First-principles data

* rhombohedral lutetium gallium aluminum oxide LuGa2AlO6 [R3]: DFT-PBE formation energy -2.54 eV per atom
* ScN [P63/mmc], started as NiAs type: DFT (LDA) (remark: doubtful: it includes the strain energy of another functional's geometry) energy relative to the rocksalt structure 360.1 meV/atom
* orthorhombic GaAl2BP4 [Pmm2]: DFT-PBEsol formation energy -0.32 eV per atom
* NiAs-type PtSn [P63/mmc]: DFT-PBEsol volume 20.0 Å³ per atom; vs measured: volume 19.91 Å³/atom (diffraction)
* orthorhombic scandium yttrium nitride Sc2YN3 [Immm]: DFT-PBE (remark: doubtful) lowest optical phonon at the zone centre (negative if imaginary) 105.5 cm⁻¹
* GeSn2S3Se3, sheet: MS2 hole mass (harmonic mean over directions) 0.543 m_e
* rhombohedral lead zinc sulfide PbZn4S5 [R3m]: DFT-r2SCAN (remark: doubtful: it includes the strain energy of another functional's geometry) formation energy -0.83 eV per atom
* trigonal cadmium magnesium telluride CdMgTe2 [P3m1]: optB88-vdW hole mass (harmonic mean over directions) 0.275 m_e
* hexagonal CoCu intermetallic [P63/mmc]: DFT (LDA) magnetic moment 0.77 μB per atom
* GeSi3 [C2/m], at 1 GPa: GFN1-xTB (tight binding) calculated smallest direct gap 0.714 eV
* FeCo [P-6m2], on the lattice of FePd: DFT-PBE mean distance to the nearest neighbour 2.679 Å, mean distance from the Co site to its 12 nearest neighbours 2.702 Å
* CdIn2S4 [I-4]: DFT-PBEsol calculated band gap 1.46 eV; vs measured: CdIn2S4 (spinel, Fd-3m): band gap 2.3 eV
* tetragonal cadmium mercury bromide CdHgBr4 [P-4m2]: PBE+D3 formation energy -0.82 eV per atom
* orthorhombic Cd3ZnTe2Se2 [Cmm2]: DFT-PBEsol electron effective mass 0.06 electron masses
* tetragonal SnCO4 [P4/nbm]: DFT-r2SCAN density of states within about 0.4 eV of the Fermi level 0.049 states/eV per atom
* trigonal Pb3SSe2 [P-3m1]: MACE-MPA-0 (machine-learned potential) shear modulus (Hill average) 22.42 GPa, Young's modulus (Hill average) 57.72 GPa, elastic constant C11 73.37 GPa, elastic constant C12 26.48 GPa, elastic constant C13 35.68 GPa, elastic constant C33 64.81 GPa
* monoclinic strontium hafnium tin oxide Sr2HfSnO6 [C2/m]: SevenNet-0+D3(BJ) (machine-learned potential) volume 13.6 Å³ per atom
* trigonal ZnSiN2 [P3m1], under uniaxial strain of -1% in the [0001] direction: WC calculated smallest direct gap 0.710 eV
* cubic lead tin oxide Pb3SnO [Pm-3m], lattice parameters set to Ca3SnO values: DFT-PBEsol mean distance to the nearest neighbour 2.587 Å, mean distance from the Pb site to its 2 nearest neighbours 2.389 Å
* hexagonal Ta2AsP [P-6m2], under uniaxial strain of +2% in the [11-20] direction: DFT-PBEsol density of states within about 0.2 eV of the Fermi level 0.161 states/eV per atom, energy relative to the unstrained cell 4.154 meV/atom, uniaxial stress, positive in tension 4.001 GPa
* trigonal GaAlNAs [P3m1]: DFT-r2SCAN formation energy -0.44 eV per atom
* GeSiC2 [P-6m2], +1.5% biaxial strain in the (0001) plane: PBE0@PBE calculated smallest direct gap 2.837 eV
* Ga2AlNSb2 [I-4m2], -1% biaxial strain in the (110) plane: DFT-PBE lattice constant a 3.983 Å, lattice constant c 17.21 Å, density 5.160 g/cm³, mean distance to the nearest neighbour 2.393 Å, shortest distance from Sb to its first shell of neighbours 2.611 Å, longest distance from Sb to its first shell of neighbours 2.642 Å
* ZnC2Se2 [Pc], +2.4% biaxial strain in the (010) plane, other dimensions held: DFT-PBEsol mean distance to the nearest neighbour 1.817 Å, shortest distance from Zn to its first shell of neighbours 2.128 Å, longest distance from Zn to its first shell of neighbours 2.566 Å
* BN [P63/mmc], -1% biaxial strain in the (0001) plane: vdW-DF-cx energy relative to the unstrained cell 6.350 meV/atom, mean in-plane stress, positive in tension -11.47 GPa
* trigonal Al4Te2SeS [P3m1], under uniaxial strain of -2% in the [1-100] direction: GLLB-SC electron effective mass 0.44 electron masses
* hexagonal lanthanum iridium silicide LaIr3Si2 [P6/mmm]: PET-MAD-S 1.6 (machine-learned potential) lowest optical phonon at the zone centre (negative if imaginary) 68.48 cm⁻¹
* tetragonal ruthenium cobalt nickel silicide RuCoNiSi6 [I4mm]: MACE-MPA-0 (machine-learned potential) volume 13.8 Å³ per atom
* monoclinic Sn2Ge2SSe7 [Cm], uniaxial ε_[001] = +3%, ε_⊥ = 0: PBE+D3(BJ) energy relative to the unstrained cell 6.996 meV/atom, uniaxial stress, positive in tension 3.190 GPa
* alpha-MoB2, +2.25% shear deformation between [0001] and [11-20]: WC density of states within about 0.2 eV of the Fermi level 0.495 states/eV per atom, mean Fermi velocity 6.372 10⁵ m/s
* orthorhombic chromium vanadium oxide CrVO4 [Cmmm], under uniaxial strain of -3% in the [001] direction: DFT-r2SCAN magnetic moment 0.50 μB per atom
* hexagonal SiSn [P63mc]: DFT-PBEsol volume 26.9 Å³ per atom